Simulation summary

We ran HSE06 on Ba₇O₁₇V₄ [#166] and found that its ΔH_f is -2.9 eV atom⁻¹.
When Cd₇Cu₁₆EuS₈Sn₈Te₂₄ [#8] is calculated with r2SCAN+rVV10 (remark: the magnetic order is undecided), the maximum magnetic moment on an individual atom is 6.75 Bohr magnetons, the magnetisation μ_0M is 0.05 T and the ferromagnetic stabilization energy relative to the lowest competing magnetic order is 0.0 meV per magnetic atom.
We ran PBEsol on SrHf2N3 [P-3m1] and found that its ρ is 10.35 g cm⁻³, its energy relative to competing phases is -19 meV/atom and its N(E_F) is 0.20 per eV per atom.
We ran r2SCAN on La₄Mn₃O₁₂ [#64] (remark: the magnetic order is undecided) and found that its net magnetic moment μ is 0.2 μB per atom.
We ran r2SCAN on Co₄NiTe₄ [#2] and found that its net magnetic moment μ is 0.1 μB per atom.
We ran r2SCAN on CaY2O4 [Pnma] and found that its volume is 14 Å³ per atom.
We ran r2SCAN on RbZn3GaS5 [P2221] and found that its net magnetic moment μ is 0.0 μB per atom.
We ran r2SCAN on N₃₆TaZn₁₇Zr₁₇ [#8] and found that its net magnetic moment μ is 0.0 μB per atom.
When YInO3 [P63cm] is calculated with r2SCAN, the volume is 14 Å³ per atom. Experiment gives it a volume of 13.86 Å³/atom (diffraction).
We ran r2SCAN on the (100) surface of MnCo2Si3 [Cmmm] and found that its surface energy γ is 1.3 J/m².
We ran r2SCAN+rVV10 on IO₇SeTl [#2] and found that its net magnetic moment μ is 0.0 μB per atom.
We ran r2SCAN on the (110) surface of Sc3WRu4 [Im-3m] and found that its surface energy γ is 2.4 J/m².